Calculated properties

Zn2SiTe4 (space group P-42m) was studied in HSE06, where its computed least direct gap equals 0.53 eV, its computed band gap with spin-orbit coupling equals 0.37 eV and its computed least direct gap with spin-orbit coupling equals 0.37 eV.
KInUCl6 (space group P-31c) was studied in r2SCAN+U, where its computed least direct gap equals 1.69 eV and its computed band gap with spin-orbit coupling equals 1.43 eV.
Tl2Ce2US6 (space group C2/m) was studied in HSE06, where its computed least direct gap equals 2.52 eV.
Within HSE06, Sr2NiBr6 (space group P2_1/c) is found to have a computed least direct gap of 3.72 eV.
Within HSE06, K2CeScTe4 (space group P2/m) is found to have a computed least direct gap of 1.84 eV.
Na2TlYF8 (space group Pmmm) was studied in r2SCAN, where its computed least direct gap equals 3.78 eV and its computed band gap with spin-orbit coupling equals 3.59 eV.
Within HSE06, Cs2Cu(SeO3)2 (space group C2/m) is found to have a computed least direct gap of 3.03 eV.
Within HSE06, Cr(SO4)F (space group C2/c) is found to have a computed least direct gap of 4.76 eV.
BaCeCuTe3 (space group Cmcm) was studied in r2SCAN+rVV10, where its computed least direct gap equals 0.61 eV and its computed band gap with spin-orbit coupling equals 0.50 eV.
Within HSE06, Ca2ScSbO6 (space group P2_1/c) is found to have a computed least direct gap of 5.98 eV, a computed band gap with spin-orbit coupling of 5.79 eV and a computed least direct gap with spin-orbit coupling of 5.98 eV.
Within r2SCAN+rVV10, C16H12N2O2 (space group P21/c) is found to have a computed least direct gap of 2.16 eV.
Cs2ZrP2 (space group Ibam) was studied in HSE06, where its computed least direct gap equals 1.30 eV and its computed band gap with spin-orbit coupling equals 1.30 eV.
K2Cd2SeS2 (space group C2/m) was studied in HSE06, where its computed least direct gap equals 1.82 eV and its computed band gap with spin-orbit coupling equals 1.77 eV.
CsPtCuH6 (space group P312) was studied in HSE06, where its computed least direct gap equals 2.81 eV, its computed band gap with spin-orbit coupling equals 2.34 eV and its computed least direct gap with spin-orbit coupling equals 2.83 eV.
Within r2SCAN+U+rVV10, Sr2CrCl6 (space group P2_1/c) is found to have a computed least direct gap of 1.64 eV.
Experimentally, SnO2 (P42/mnm) has a band gap of 3.6 eV (n-type) and a band gap of 3.8 eV (rutile, powder, UV-vis-NIR diffuse reflectance). Within HSE06, rutile SnO2 (space group P42/mnm) is found to have a computed least direct gap of 2.84 eV, a computed band gap with spin-orbit coupling of 2.85 eV and a computed least direct gap with spin-orbit coupling of 2.85 eV.